Computed values

HSE06 predicts that the Hf-Zr-Mo-Rh compound HfZrMoRh in No. 99 (at 9 gigapascals) (remark: without LO-TO splitting) has a maximum zone-center phonon frequency (no LO-TO splitting) of 234 1/cm.
PBEsol predicts that NaInSe2 (sodium indium selenide) in No. 164 (remark: without LO-TO splitting) has a maximum zone-center phonon frequency (no LO-TO splitting) of 211 1/cm.
vdW-DF3-opt2 gives GeSb2Te4 in No. 160 (+2% (0001) biaxial strain) (remark: without LO-TO splitting) a maximum zone-center phonon frequency (no LO-TO splitting) of 171 1/cm. Measurements on GeSb2Te4 (alloy, R-3m) find a highest zone-centre phonon of 172.5 cm⁻¹ (film, Raman scattering at 633 nm).
r2SCAN predicts that tetragonal perovskite BaPbO3 (remark: without LO-TO splitting) has a maximum zone-center phonon frequency (no LO-TO splitting) of 621 1/cm.
HSE06 gives Z-phase NbCrN (+2% [001] uniaxial strain, lateral dimensions fixed) (remark: without LO-TO splitting) a maximum zone-center phonon frequency (no LO-TO splitting) of 588 1/cm.
HSE06 gives Cd3MnSe4 (cadmium manganese selenide) in No. 160 (remark: not the ground state; without LO-TO splitting) a maximum zone-center phonon frequency (no LO-TO splitting) of 226 1/cm.
PBEsol predicts that In4BSb5 in No. 160 (remark: without LO-TO splitting) has a maximum zone-center phonon frequency (no LO-TO splitting) of 511 1/cm.
PBEsol predicts that Sn in No. 223 (remark: without LO-TO splitting) has a maximum zone-center phonon frequency (no LO-TO splitting) of 157 1/cm. As measured, Sn (β-Sn, I41/amd) has a highest zone-centre phonon of 126.6 cm⁻¹ (Γ5 mode, zero-pressure value of fit to pressure data, Raman spectroscopy).
HSE06 predicts that LaInSeS in Pm (on the lattice of LaAlSeS) (remark: without LO-TO splitting) has a maximum zone-center phonon frequency (no LO-TO splitting) of 233 1/cm.
PET-OMat-S (machine-learned potential) predicts that TaRhAgCu in F-43m (remark: without LO-TO splitting) has a maximum zone-center phonon frequency (no LO-TO splitting) of 178 1/cm.
MACE-MPA-0 (machine-learned potential) predicts that the Ta-Nb-Co-Al compound TaNbCo6Al4 in No. 139 (-2.25% (001) biaxial strain) (remark: without LO-TO splitting) has a maximum zone-center phonon frequency (no LO-TO splitting) of 392 1/cm.
PBEsol gives CaCuSi2 (calcium copper silicide) in No. 194 (remark: without LO-TO splitting) a maximum zone-center phonon frequency (no LO-TO splitting) of 317 1/cm.